Computed values

At the DFT-PBEsol level, chalcopyrite ZnSnN2 shows a formation enthalpy of -0.05 eV per atom.
According to rev-vdW-DF2, orthorhombic GaBNAs (No. 38) has a polycrystalline shear wave velocity of 2.737 km/s and an elastic Debye temperature θD of 357.6 K.
At the MACE-MPA-0 (machine-learned potential) level, hexagonal MoAlB4 (No. 191) shows a V/N of 8.7 Å^3/atom.
At the DFT (LDA) level, Zr4AgGa (I422) shows an average DOS within approximately ±0.4 eV of the Fermi level of 1.205 states/eV per atom.
According to DFT-PBEsol, tetragonal CuO (No. 131) has an e-ph resistivity at 300 K (I ∥ ab) of 42.96 μΩ cm, a phonon-induced electrical resistivity in the c direction at 300 K of 22.32 μΩ cm, an electron-phonon coupling constant λ of 0.423 and a mean free path of electrons at 300 K of 3.791 nm.
According to DFT-r2SCAN, orthorhombic InAlB2P4 (No. 25) has a V/N of 16.8 Å^3/atom.
At the PET-OMAD-S (machine-learned potential) level, monoclinic Sn3PbGe2Si2 (No. 5) shows a formation enthalpy of 0.13 eV per atom.
According to DSH, tetragonal SrZnCl4 (No. 88) has a computed band-gap energy of 7.76 eV.
At the WC level, orthorhombic Al4NP2As (No. 25) ([001] axis strained uniaxially by +0.5%) shows a computed direct gap Eg,dir of 0.749 eV.
At the DFT-PBEsol level, orthorhombic Al3GaSb2Bi2 (No. 42) ([010] axis strained uniaxially by -3%) shows a V/N of 30.0 Å^3/atom.
At the DFT-HSE06 level, tetragonal CdSn4Te5 (No. 139) shows a V/N of 31.3 Å^3/atom.
At the MACE-MPA-0 (machine-learned potential) level, rhombohedral RbGdIn2I6 (No. 146) shows an isotropic shear modulus μ (Hill approximation) of 1.90 GPa, a VRH Young's modulus of 5.29 GPa, an elastic stiffness constant C11 of 11.90 GPa, an elastic stiffness constant C12 of 9.60 GPa, an elastic stiffness constant C13 of 6.27 GPa and an elastic stiffness constant C33 of 9.10 GPa.
According to PET-MAD-S 1.6 (machine-learned potential), tetragonal Cu3AuZn4 (No. 123) (remark: without LO-TO splitting) has a highest Γ-point phonon frequency of 200 cm-1.
At the PET-OMAD-S (machine-learned potential) level, hexagonal AuCuGa2O4 (No. 187) (pressurized to 4 GPa) shows a V/N of 11.2 Å^3/atom.
At the r2SCAN+D3(BJ) level, rhombohedral Li2HfI6 (No. 148) shows a D_calc of 5.169 g/cm3, an average distance from each atom to its closest neighbor of 2.874 Å, an a-axis lattice constant of 7.204 Å and a mean Li-site bond distance (CN = 6) of 2.958 Å.
According to MEAM (force field), rock-salt TiC (Fm-3m) (+1% uniaxial strain along [111]) has a strain energy of 1.097 meV atom⁻¹ and a longitudinal stress in uniaxial tension (+) or compression (−) of 3.253 GPa.
At the DFT-r2SCAN level, Ti3IrCo2 (P4/mmm) (remark: doubtful) shows a V/N of 13.9 Å^3/atom.
At the PET-OMat-S (machine-learned potential) level, monoclinic Ag5In (No. 12) shows a K0 of 81 GPa.
According to DFT-PBEsol, trigonal NbTiAl10 (No. 149) has an intrinsic resistivity at 300 K of 64.9 μΩ cm.
At the DFT-r2SCAN level, rhombohedral GaAlB2N4 (No. 160) shows an a-axis lattice constant of 2.867 Å, a c lattice constant of 28.30 Å, a D_calc of 4.310 g/cm3, an average distance from each atom to its closest neighbor of 1.663 Å, a shortest Ga–neighbor distance in the first coordination shell of 1.860 Å and a maximum distance from Ga to its first-shell neighbors of 1.933 Å.
According to rVV10, Hf2ZrSe2Te4 (P3m1) (-0.8% uniaxial strain along [11-20]) has an average DOS within approximately ±0.2 eV of the Fermi level of 0.242 states/eV per atom, a strain energy of 0.429 meV atom⁻¹ and a longitudinal stress in uniaxial tension (+) or compression (−) of -0.520 GPa.
According to DFT-PBEsol, rhombohedral KCuAgBiCl6 (No. 146) has a V/N of 28.9 Å^3/atom.
At the MACE-MPA-0 (machine-learned potential) level, tetragonal Na3UO4 (No. 139) (remark: without LO-TO splitting) shows a highest Γ-point phonon frequency of 588 cm-1.
According to DFT-PBEsol, tetragonal YAu4Ag2 (No. 139) has an elastic stiffness constant C33 of 210.2 GPa, an elastic stiffness constant C44 of 19.20 GPa, a Poisson's ratio from the Hill-averaged bulk and shear moduli of 0.394, a polycrystalline P-wave velocity of 3.493 km/s, a polycrystalline shear wave velocity of 1.463 km/s and an elastic Debye temperature θD of 185.4 K.
At the r2SCAN+D3(BJ)-ATM level, tetragonal In4GaP4As (No. 119) shows a lowest optical-branch frequency at the BZ center (negative for an imaginary mode) of 48.77 cm-1.
According to DFT-PBEsol, LuScAu2O6 (P2/m) (+3% biaxial strain in the (100) plane) has a strain energy of 24.67 meV atom⁻¹ and an average in-plane stress (σxx + σyy)/2 (tensile > 0) of 9.524 GPa.
At the rVV10 level, Bi2Te3-type In2Te3 ([11-20] axis strained uniaxially by +3%) shows a V/N of 32.5 Å^3/atom. Measurements on unstrained In2Te3 (F-43m) find a volume of 35.18 Å³/atom (diffraction).
According to DFT-PBEsol, trigonal Pd9InSb2 (No. 164) has a lowest optical-branch frequency at the BZ center (negative for an imaginary mode) of 28.77 cm-1.
According to DFT-r2SCAN, rock-salt AlN ((001) in-plane biaxial strain of +1%, no out-of-plane cell relaxation) has a strain energy of 3.055 meV atom⁻¹ and an average in-plane stress (σxx + σyy)/2 (tensile > 0) of 6.156 GPa.
At the DFT-r2SCAN level, In (I4/mmm) shows a V/N of 26.0 Å^3/atom. When it is measured, the volume is 25.49 Å³/atom (diffraction).
According to PET-OMat-S (machine-learned potential), Si4GeSn3 (P-43m) has a lowest optical-branch frequency at the BZ center (negative for an imaginary mode) of 68.86 cm-1.
According to SCAN, tetragonal YTi2Rh3 (No. 123) has a formation enthalpy of -0.91 eV per atom.